Calculated properties

(101̄4) rhombohedral YTbSb₂ surface (R3̄m) by r²SCAN+rVV10 -> work function φ 4.15 eV
tetragonal Lu₃Ba₄HO₇I₂ (I4mm) by HSEsol -> theoretical Eg (direct) 4.96 eV, crystallographic density Dx 7.00 g/cc, formation energy with respect to competing phases 40 meV/atom
cubic Pd₄Mg₃Sb (Im3̄m) by DFT (r2SCAN) -> cell volume per atom 16.3 Å3/atom
orthorhombic SiSe (Cmc2₁) by r²SCAN+rVV10 -> formation enthalpy -0.33 eV per atom
Nb2N3 (P42/nmc), (112) surface by DFT (r2SCAN) -> work function φ 4.18 eV
CdZnS2 (I-42d), (102) surface by r²SCAN+rVV10 -> γ_surf 0.62 J/m²
hexagonal Rb₂B₃C₂₂ (P6̄2m) by DFT (r2SCAN) -> total magnetic moment per atom 0.00 Bohr magnetons per atom
tetragonal CrFe₂O₄ (P4₁22) by r²SCAN+U (remark: the magnetic order is undecided) -> energetic preference for ferromagnetism over the lowest-lying alternative ordering -76 meV per magnetic atom
MgHf5N6 (C2/m) by DFT (r2SCAN) -> cell volume per atom 11.4 Å3/atom
YV7S14 (P-3) by DFT (r2SCAN) -> cell volume per atom 19.9 Å3/atom
tetragonal NaGe₃P₃ (P4/m) by r²SCAN+rVV10 -> cell volume per atom 25.7 Å3/atom [measured: NaGe3P3 (Pmc21): volume = 22.51 Å³/atom (93 K, diffraction)]
hexagonal ordered W₀.₅Mo₀.₅Te₂ (P6̄m2) by hybrid DFT (HSE06) -> theoretical Eg (direct) 1.28 eV, theoretical band gap in the presence of spin-orbit coupling 0.85 eV
(101̄1) rhombohedral Sn₄PtIr₃ surface (R3) by the study of adsorption in BEEF-vdW (on RPBE's structures) -> BEEF-vdW error estimate for E_ads(H) 0.20 eV, BEEF-vdW error estimate for E_ads(S) 0.21 eV, σ_BEEF-vdW(ΔE_ads(H) − ΔE_ads(S)) 0.22 eV
triclinic ReVHf₂Cr₂O₁₆ (P1̄) by hybrid DFT (HSE06) -> theoretical band gap 3.28 eV
monoclinic Al₃LiSiB₂O₁₀ (P2₁), H at an interstitial site by DFT (r2SCAN) -> H binding energy (one added atom) -3.95 eV, relaxation volume of one H interstitial 3.4 Å3, net spin moment change of the simulation cell after inserting one hydrogen atom 1 Bohr magnetons
V9S16 (Pm) by DFT (r2SCAN) -> cell volume per atom 18.0 Å3/atom
cubic Al₆Mg₄O₁₃ (I4̄3m) by DFT (r2SCAN) -> bulk modulus K 115 GPa
monoclinic CdMgAgTlSe₄ (Pc) by DFT (r2SCAN) -> crystallographic density Dx 5.59 g/cc, formation energy with respect to competing phases 16 meV/atom, cohesive energy (E_coh) 2.90 eV per atom
(31̄2̄4) rhombohedral Mo₆BaO₁₂ surface (R3̄) by DFT (r2SCAN) -> γ_surf 1.04 J/m²
Ca3N26 (P-1) by DFT (r2SCAN) (remark: with most of the surface rearranged) -> percentage area of the main crystallographic form in the equilibrium habit 50 %, formation energy of a 5 nm nanoparticle -0.145 eV per atom
Cs2Cd3S5 (C2) by r²SCANh -> theoretical band gap 2.73 eV
tetragonal W₂TiSc (P4/nmm) by DFT (r2SCAN) -> largest local moment 0.55 Bohr magnetons, Js 0.00 T, Fermi-level spin polarization magnitude 0.00 %, energetic preference for ferromagnetism over the lowest-lying alternative ordering -5.9 meV per magnetic atom
rhombohedral AcNaSe₂ (R3̄m) by an estimate of Ce³⁺'s light (PBEsol ΔSCF and a learned potential's force constants, scaled to measurement) -> estimated Eem (Ce³⁺, 5d→4f) 2.82 eV
monoclinic Ga₄Mg₅Li₂Te₁₂ (Pc) by DFT (r2SCAN) -> shear modulus μ 14 GPa, Young's modulus 36 GPa